Calculations on stannic oxide (P3₂21) with GGA-PBE yield a C33 of 43.13 GPa, a C44 of 7.91 GPa, a Poisson's ratio ν_H in the Hill approximation of 0.312, a longitudinal wave velocity of the polycrystalline aggregate of 2.332 km s⁻¹, a shear sound speed (polycrystalline) of 1.219 km s⁻¹ and a Θ_D (elastic) of 153.6 K. Measurements on SnO2 (P42/mnm) find a Poisson's ratio of 0.29 (single crystal, Voigt-Reuss-Hill average of ultrasonic elastic constants) and a longitudinal speed of sound of 7.046 km/s (single crystal, Voigt-Reuss-Hill average of ultrasonic elastic constants). Measurements on SnO2 (rutile, P42/mnm) find a transverse speed of sound of 3.75 km/s (polycrystal) and a Debye temperature of 563 K.